DFT results

According to HSE06, Cu3Zn (P4/mmm) has a volume of 12.5 Å3/atom.
According to r2SCAN, LiNbO3-type magnesium titanate (R3c) has a volume of 10.2 Å3/atom. Experiment gives MgTiO3 (R-3) a volume of 10.25 Å³/atom (diffraction).
At the SevenNet-0 (machine-learned potential) level, Mg2CoSn (P6_3/mmc) (-1% uniaxial strain along [11-20]) shows a volume of 18.1 Å3/atom.
According to PBEsol, SbAsO4 (I41md) has a volume of 12.4 Å3/atom. Experimentally, SbAsO4 (P21/m) has a volume of 14.65 Å³/atom (diffraction).